K2S (space group No. 225); r²SCAN+rVV10, harmonic; softest optical mode frequency at the Γ point (r2SCAN, negative for an unstable mode) 130 1/cm; r2SCAN frequency of the highest-lying Γ phonon before the LO-TO correction 176 1/cm; r2SCAN frequency of the softest cell-doubling mode (imaginary shown as negative) 67 1/cm; r2SCAN most negative phonon frequency (0 if no imaginary modes) 0 1/cm; r²SCAN maximum phonon frequency ω_max 242 1/cm; r²SCAN mean phonon frequency 130 1/cm
BaP3 (space group No. 14); diffusion Monte Carlo on cohesion (with LDA's fixed nodes, against r²SCAN); ΔE_coh (DMC − DFT) -0.12 eV atom⁻¹
Zr3V3C (space group Fd-3m), (100) surface; r2SCAN; WF 3.6 eV
AgTe2Tm (space group No. 113); r²SCAN0 (remark: 4f levels left out); calculated energy band gap 2.3 eV
Mg7Hf(BO3)6 (space group R-3); r2SCAN; calculated density 3.65 g/cc; energy relative to competing phases 48 meV/atom; cohesive energy (E_coh) 6.24 eV atom⁻¹
alpha-quartz O2Si (space group No. 154); r2SCAN; calculated density 2.63 g/cc; energy relative to competing phases -390 meV/atom; cohesive energy (E_coh) 6.47 eV atom⁻¹ [experimental value: density = 2.65 g/cm³ (α-quartz (low quartz)), cohesive energy = 1857 kJ/mol (α-quartz, 298 K, atomisation enthalpy at 25 °C)]
MgNi2O4 (space group No. 141), (001) facet; r2SCAN; specific surface energy 0.8 J/m²
Sb3Se6Y (space group No. 11), (20-1) facet; r²SCAN+rVV10 (remark: perhaps lowered by a distortion); specific surface energy 0.3 J/m²
BCr3O6 (space group No. 62); r2SCAN; calculated density 4.77 g/cc; energy relative to competing phases 20 meV/atom; cohesive energy (E_coh) 5.83 eV atom⁻¹
AlGe2LaLi (space group No. 156); the RPA on formation and cohesion (on r²SCAN's orbitals); formation energy from exact exchange plus RPA correlation (EXX+RPA) -0.48 eV atom⁻¹
BFe2Ni (space group No. 62), (001) facet; r2SCAN; specific surface energy 2.5 J/m²
Cd5TeSe4 (space group P3m1); r²SCAN+rVV10; shear modulus 14 GPa; Young's modulus E 37.7 GPa
As4Ni4Y3 (space group No. 71); r2SCAN; calculated density 7.08 g/cc; energy relative to competing phases 52 meV/atom; cohesive energy (E_coh) 4.89 eV atom⁻¹; electronic density of states at the Fermi level N(EF) 0.42 per eV per atom
ScCuSi (space group Pnma), (210) surface; r2SCAN; WF 4.1 eV
Sc2Se2Te (space group No. 71); r2SCAN; shear modulus 31 GPa; Young's modulus E 76 GPa
spinel Cu2GeO4; r²SCAN+U; formation energy -1.3 eV atom⁻¹
CaMnO4Si (space group No. 62); r²SCAN+U; formation energy -3.0 eV atom⁻¹
Ga2Y (space group No. 191), compare: elements; PBEsol; volume calculated with the PBEsol functional 20.18 Å³ per atom; PBEsol formation energy -0.721 eV atom⁻¹ [experimental value: volume = 21.10 Å³/atom (diffraction), formation enthalpy = -204 kJ/mol (give or take 0.024, by direct synthesis calorimetry)]
Al2Te6Zn3 (space group No. 146); G0W0 with the Wannier-Mott model (from r²SCAN) (remark: with the binding by the Wannier-Mott model); calculated Eg^opt (G0W0+BSE) 2.91 eV; lowest G₀W₀-BSE excitation energy at Q = 0 2.91 eV
O6V2W (space group No. 136); r2SCAN; magnetization M 0.0 μB per atom
CuMn5Te8 (space group No. 216), double counting: fixed, kelvin: 600; r²SCAN+DMFT at 600 K with a fixed double counting, paramagnetic; paramagnetic DMFT band gap 0.0 eV; largest persistent on-site moment along one axis in the paramagnetic DMFT solution 4.07 Bohr magnetons; largest equal-time local moment ⟨m_z²⟩^(1/2) from dynamical mean-field theory (DMFT) 4.16 Bohr magnetons
InSnZr (space group No. 63), (021) facet; r2SCAN; specific surface energy 1.2 J/m²
F6HfMg (space group No. 225); r2SCAN; magnetization M 0.0 μB per atom
Al2CePd2 (space group No. 129); r2SCAN; mean atomic volume 19 Å³ per atom [experimental value: volume = 19.09 Å³/atom (293 K, diffraction)]